Relaxed structures from a DFT study of In on Si's site in Si3N4 (P31c)

They can include metastable forms and reference structures, such as a clean host or a free molecule. Learned potentials proposed many of the starting structures, and made any amorphous part.

A periodic cell (InN48Si35, atomic moments summing to 0.7 μB), relaxed in r2SCAN with forces of up to 0.29 eV/Å left:
84
Lattice="3.8763 -6.7139 5.6197 -7.7525 0 5.6197 -3.8763 -6.7139 -5.6197" pbc="T T T"
N -3.861 -6.703 -3.999
N -2.682 -8.838 -2.614
N -6.327 -6.677 -2.582
N -2.598 -4.576 -2.599
N -1.69 -11.254 -1.438
N -4.996 -9.344 -1.277
N -1.039 -6.369 -1.283
N -8.759 -6.348 -1.272
N -1.15 -2.605 -1.281
Si -3.543 -8.346 -1.188
N -3.885 -6.651 -1.205
Si -2.557 -5.551 -1.178
Si -5.509 -6.109 -1.148
N -5.635 -4.378 -1.138
Si -6.179 -9.572 -0.014
Si -7.964 -7.238 0.001
Si -0.265 -7.246 -0.008
Si -2.292 -2.882 -0.002
Si -5.222 -3.234 0.071
N -2.718 -8.719 0.222
N -6.317 -6.739 0.222
N -2.67 -4.556 0.223
In -2.634 -10.794 0.315
N -5.56 -9.011 1.528
N -8.77 -7.007 1.529
N -1.046 -7.008 1.525
N -1.68 -2.285 1.523
Si -10.303 -7.822 1.632
Si -2.57 -7.818 1.639
N -5.007 -4.048 1.576
Si -1.609 -0.551 1.649
Si 0.302 -11.696 1.654
Si -5.496 -7.27 1.65
N -3.881 -6.672 1.684
Si -3.554 -4.988 1.656
N -1.137 -10.857 1.759
N -3.811 -11.143 2.402
N 0.009 -4.479 2.447
N -7.73 -4.461 2.498
Si -4.085 -12.859 2.818
Si -5.222 -10.13 2.8
Si -0.214 -6.169 2.782
Si -7.972 -6.148 2.812
Si -6.169 -3.806 2.822
Si 1.586 -3.812 2.775
Si -9.084 -3.43 2.796
Si -1.323 -3.431 2.79
N -6.472 -11.315 3.008
Si -2.211 -10.472 2.962
N 1.373 -6.838 3
N -6.326 -6.674 3.028
N -2.613 -4.574 3.029
N -6.527 -2.119 3.029
N -2.642 -8.803 3.063
N -4.977 -9.37 4.341
N -1.009 -6.363 4.346
Si 2.269 -6.217 4.332
N -5.557 -4.381 4.346
Si -5.51 -6.112 4.45
Si -2.558 -5.565 4.447
Si -6.45 -12.282 4.455
Si -3.551 -8.387 4.473
N -3.877 -6.69 4.474
Si -7.418 -1.71 4.452
N -7.573 -8.806 5.103
N 0.011 -8.931 5.319
N -3.867 -2.208 5.276
Si -6.162 -9.625 5.608
Si -0.231 -7.254 5.616
Si -5.208 -3.25 5.604
N -6.563 -11.282 5.838
N -6.343 -6.71 5.829
N 1.413 -6.648 5.834
N -2.644 -4.553 5.835
N -6.486 -2.102 5.829
N -2.609 -8.773 5.859
N -5.516 -9.039 7.12
N -5.012 -4.057 7.124
Si -5.513 -7.315 7.226
N -1.023 -6.974 7.154
Si -2.561 -7.797 7.282
N -3.888 -6.687 7.27
Si -3.561 -4.986 7.255
N -3.853 -6.738 10.052
